DFT results

When B$_5$P$_2$AsBi$_2$ (C2) (at p = 5 GPa) is calculated with DFT-PBEsol, the computed direct band gap is 1.384 eV.
When Al$_4$InP$_4$Sb (R3m) is calculated with r²SCANh, the computed direct band gap is 1.660 eV.
We ran B1WC on 3R-molybdenum diselenide and found that its computed direct band gap is 2.268 eV. Experimentally, MoSe2 (P63/mmc) has a smallest direct gap of 1.55 eV (single crystal, 300 K, A exciton transition energy, exciton binding not added, piezoreflectance).
We ran N12-SX on CsZnAs (cesium zinc arsenide) (P4/nmm) and found that its computed direct band gap is 0.418 eV.
When spinel CdIn2O4 (Fd-3m) (+2% biaxial strain in the (110) plane, other dimensions held) is calculated with HSE03, the computed direct band gap is 2.158 eV.
We ran HISS on Pt$_2$ZrS$_3$Se$_3$ (P3m1) and found that its computed direct band gap is 1.788 eV.
When GaAl$_5$Sb$_6$ (gallium aluminum antimonide) (P3m1) is calculated with optB86b-vdW, the computed direct band gap is 0.638 eV.
When calcium metaantimonate (C2/m) (fixed CaV$_2$O$_6$ cell) is calculated with hybrid DFT (HSE06), the computed direct band gap is 3.580 eV.
When ZnCd$_4$STe$_4$ (R3m) is calculated with r²SCAN+SOC, the computed direct band gap is 0.478 eV.
When NaPS$_2$ (R3m) is calculated with hybrid DFT (HSE06), the computed direct band gap is 1.819 eV.
When NaGaBr$_3$ (sodium gallium bromide) (C2/m) is calculated with DD-r²SCANH, the computed direct band gap is 5.930 eV.
We ran DD-r²SCANH on FrBrCl (C2/m) (at 4 GPa) and found that its computed direct band gap is 4.029 eV.
When LiNCO (Cmcm) is calculated with HSE06+D3(BJ), the computed direct band gap is 6.393 eV.
When BaAsO$_3$ (R3m) is calculated with RS-DDH, the computed direct band gap is 4.129 eV.
We ran DFT-PBEsol on Ba2OTe (P4/nmm) (+4.5% shear strain between [001] and [100]) and found that its computed direct band gap is 1.678 eV. Experiment gives Ba2OTe (P4/nmm) an optical gap of 2.93 eV (for light polarised perpendicular to c, at an unstated temperature, by optical absorption, on a thin flake of a single crystal).
When ScYGe$_2$O$_7$ (C2) (biaxially strained by -1.6% in the (001) plane) is calculated with DFT (LDA), the computed direct band gap is 4.193 eV.
We ran WC on LiTl2AlF6 (Fm-3m) and found that its computed direct band gap is 4.174 eV.
When strontium oxide (P6$_3$/mmc) is calculated with hybrid DFT (HSE06), the computed direct band gap is 4.551 eV. In experiments on SrO (NaCl structure, Fm-3m), the smallest direct gap is 5.79 eV (2 K, at X).
We ran HISS on HfSn$_2$S$_2$Se$_4$ (P3m1) and found that its computed direct band gap is 1.895 eV.
When AlYCO (R$\bar{3}$m) is calculated with HSE12, the computed direct band gap is 2.256 eV, the directionally averaged hole effective mass (harmonic mean) is 0.393 m0, the Voigt–Reuss–Hill shear modulus is 117.3 GPa, the modulus of elasticity (Hill average) is 285.8 GPa, the C$_{11}$ is 327.2 GPa and the C$_{12}$ is 78.18 GPa.
When LaRhH$_6$ (lanthanum rhodium hydride) (R$\bar{3}$m) is calculated with hybrid DFT (HSE06), the computed direct band gap is 3.242 eV, the directionally averaged hole effective mass (harmonic mean) is 0.365 m0, the Voigt–Reuss–Hill shear modulus is 46.60 GPa, the modulus of elasticity (Hill average) is 114.4 GPa, the C$_{11}$ is 149.5 GPa and the C$_{12}$ is 38.55 GPa.
When Li$_2$SrCaSb$_2$ (lithium strontium calcium antimonide) (P$\bar{3}$m1) is calculated with GW (G0W0@PBEsol), the computed direct band gap is 1.987 eV.
We ran hybrid DFT (HSE06) on Na$_4$InI$_5$ (sodium indium iodide) (Immm) and found that its computed direct band gap is 3.050 eV.
When Bi$_6$WO$_{12}$ (bismuth tungsten oxide) (R$\bar{3}$) (under +4.5% shear between [1$\bar{1}$00] and [11$\bar{2}$0]) is calculated with B1WC, the computed direct band gap is 3.639 eV.